DFT results

crystal; space group; case; theory; result; measured
Zr6Co5Bi6; Pmm2; -; r2SCAN; energy of formation -0.38 eV per atom; -
Mg9Zn8Mn8O25; I4/mmm, No. 139; -; r2SCAN; "largest atomic moment 4.15 μB; magnetisation 0.00 T; lead of parallel spins over the best other order -72 meV per magnetic atom"; -
pyrochlore Y2Mn2O7; -; -; HSE06; "largest atomic moment 2.69 μB; magnetisation 0.58 T; lead of parallel spins over the best other order 5 meV per magnetic atom"; saturation moment per atom 0.4818 μB (powder, 5 K, magnetization versus field)
Y2Zr3Ta2C6; R-3m, No. 166; -; r2SCAN; "shear modulus 53 GPa; Young's modulus 143 GPa"; -
TlSi3As3; P6_3/m, No. 176; -; r2SCAN+rVV10; "density 4.81 g/cm³; energy above competing phases 72 meV/atom; cohesive energy 3.74 eV/atom"; -
ordered In0.5Al0.5S; C2/c, No. 15; carriers: holes; HSE06 with spin-orbit coupling where it matters, averaged at 300 K, over all directions; mean hole mass in HSE06 1.23 mₑ; -
Ti4VN5; Immm, No. 71; -; r2SCAN; bulk modulus 287 GPa; -
GeMo31O47N; P1, No. 1; -; r2SCAN+U; bulk modulus 196 GPa; -
ordered Ge0.5Si0.5; R-3m, No. 166; -; the study of doping limits (r2SCAN, against HSE06's band edges); "p-type doping limit above the valence-band top -1.74 eV; n-type doping limit below the conduction-band bottom -0.97 eV"; -
columbite-type NiNb2O6 (310) surface; -; -; r2SCAN+U; surface energy 1.12 J/m²; -
Mg2In12Sn10PTe23 (011) surface; Imm2, No. 44; -; r2SCAN+rVV10; surface energy 0.38 J/m²; -
Y5Hf3N8; R-3m, No. 166; -; r2SCAN; energy of formation -1.97 eV per atom; -
RaCa7W7MoO32; P1, No. 1; -; r2SCANh; calculated band gap 4.98 eV; -
Bi23MoAs8Te24; Cm, No. 8; -; r2SCAN+rVV10; energy of formation -0.12 eV per atom; -
SrCaAlSbO6; Pc; -; r2SCAN; volume 11.4 Å³ per atom; -
CsTh2As2P; P6_3mc, No. 186; -; r2SCAN+rVV10; energy of formation -1.33 eV per atom; -